Computed values

Calculations on rock-salt lithium bromide with PBE0 yield an E$_{form}$ of -1.69 eV per atom. When it is measured, the formation enthalpy is -350.2 kJ/mol (298 K).
With MACE-MPA-0 (a learned potential that was trained on PBE), at its own relaxed structure and not DFT's, we obtain for TiFe (space group Pm-3m) an E$_{form}$ of -0.41 eV per atom. When it is measured, the formation enthalpy is -45 kJ/mol (298 K, solution calorimetry in liquid Al).
With optB86b-vdW, we obtain for lutetium monosilicide (LuSi) (space group Cmcm) an E$_{form}$ of -0.82 eV per atom.
Calculations on BGSe (BaGa$_{4}$Se$_{7}$) (space group Pc) with DFT-r2SCAN yield an E$_{form}$ of -1.04 eV per atom.
Calculations on Re2Al (space group I4/mmm) with MS2 yield an E$_{form}$ of -0.25 eV per atom.
With revPBE, we obtain for CsCl-type ErAu an E$_{form}$ of -0.88 eV per atom.
Calculations on cubic cesium silver bismuth chloride with r2SCAN0 yield an E$_{form}$ of -1.60 eV per atom.
Calculations on MoI2 (space group Cmce) with revPBE+D3 yield an E$_{form}$ of -0.24 eV per atom. Experiment gives MoI2 (Cmce) a formation enthalpy of -105 kJ/mol.
With rVV10, we obtain for C40 vanadium disilicide (space group P6$_{4}$22) an E$_{form}$ of -0.34 eV per atom. As measured, VSi2 (P6422) has a formation enthalpy of -122 kJ/mol (298 K, Knudsen effusion mass spectrometry).
With r2SCAN-L, we obtain for Th$_{7}$Rh$_{3}$ (space group P6$_{3}$mc) an E$_{form}$ of -0.58 eV per atom. When it is measured, the formation enthalpy is -757.3 kJ/mol (hexagonal, 298 K).
Calculations on mercuric sulfate (HgSO$_{4}$) (space group Pmn2$_{1}$) with DFT-PBE yield an E$_{form}$ of -0.98 eV per atom. Experiment gives HgSO4 (Pmn21) a formation enthalpy of -704.17 kJ/mol (298 K).
With vdW-DF-cx, we obtain for cesium arsenide (Cs$_{3}$As) (space group P6$_{3}$cm) an E$_{form}$ of -0.37 eV per atom.
With r2SCAN+D4, we obtain for Sc2Al (space group P63/mmc) an E$_{form}$ of -0.38 eV per atom.
Calculations on pyrite-type platinum diarsenide with optB88-vdW yield an E$_{form}$ of -0.49 eV per atom. In the lab, it shows a formation enthalpy of -176 kJ/mol (give or take 0.051, at 298 K, from decomposition pressures by torsion effusion).
With DFT-PBEsol, we obtain for BaCoF$_{4}$ (space group Cmc2$_{1}$) an E$_{form}$ of -2.77 eV per atom.
Calculations on HgCdSBr (space group Cmmm) with PBE0 yield an E$_{form}$ of -0.32 eV per atom.